Computed values

formula	space group	case	theory	remark	result	experiment
Rb2SnBrI3	Immm, #71	-	PET-OMat-S (machine-learned potential)	-	lowest optical phonon frequency at Γ (imaginary shown as negative) -26.32 1/cm	-
HfO2 (hafnium oxide)	Pca2_1, #29	at 5 GPa	DFT (PBEsol)	without LO-TO splitting	maximum zone-center phonon frequency (no LO-TO splitting) 753 1/cm	HfO2 (P21/c) at ambient pressure: highest zone-centre phonon = 773 cm⁻¹ (Raman scattering)
V-Pt-Ga compound VPtGa	P-62m, #189	-	r2SCAN meta-GGA	-	mean NN distance 2.638 Å	-
AgIn3P2Te2	P-4m2	-	PET-MAD-S 1.6 (machine-learned potential)	-	K_0 52 GPa	-
SnPbSi2O8	C2/m, #12	-	DFT (PBEsol)	-	isotropic aggregate V_S 3.959 km/s; θ_D from elastic constants 603.6 K	-
Nb-Rh-Ni compound NbRhNi	I4mm, #107	in the NbRhAu lattice	HSE06 hybrid DFT	-	density of electronic states g(E) within roughly 0.2 eV on either side of the Fermi level 0.390 states/eV per atom; mean Fermi velocity ⟨v_F⟩ 4.233 10⁵ m/s	-
CSe2	C2/c, #15	-	DFT-LDA	-	lowest optical phonon frequency at Γ (imaginary shown as negative) 42.42 1/cm	-
LaZnGa2Al4	P4/mmm	-	r2SCAN+SOC	-	density of electronic states g(E) within roughly 0.2 eV on either side of the Fermi level 0.321 states/eV per atom	-
SrBaNI	P6_3mc, #186	-	r2SCAN meta-GGA	-	CBM effective mass 0.71 m₀	-
Sc2SbO2	I4/mmm, #139	-	DFT (PBEsol)	without LO-TO splitting	maximum zone-center phonon frequency (no LO-TO splitting) 599 1/cm	-
Sr-La-Ag-Pb compound SrLaAg2Pb2	P-3m1, #164	-	r2SCAN+SOC	-	ΔE_f -0.6 eV per atom	-
ordered Zr0.25Ti0.75Sb0.5P0.5	P3m1, #156	-	r2SCAN+SOC	-	ΔE_f -1.1 eV per atom	-
RbLiZnO2 (rubidium lithium zinc oxide)	P3m1, #156	-	PET-OMAD-S (machine-learned potential)	-	volume per atom 13 Å3/atom	-
MoAs2	C2/m	started as C2	DFT (PBEsol)	-	ΔE_f -0.3 eV per atom	-
BeZnI3Br	P1, #1	-	r2SCAN+D3(BJ)	-	lowest optical phonon frequency at Γ (imaginary shown as negative) 41.27 1/cm	-
CaMgSi2P4	I-4, #82	-	r2SCAN meta-GGA	-	ρ 2.389 g/cc; mean NN distance 2.354 Å; a 6.257 Å; c-axis lattice parameter 8.681 Å; average distance d_avg from Mg to the 4 nearest atoms 2.646 Å; average distance d_avg from Ca to the 4 nearest atoms 2.819 Å	-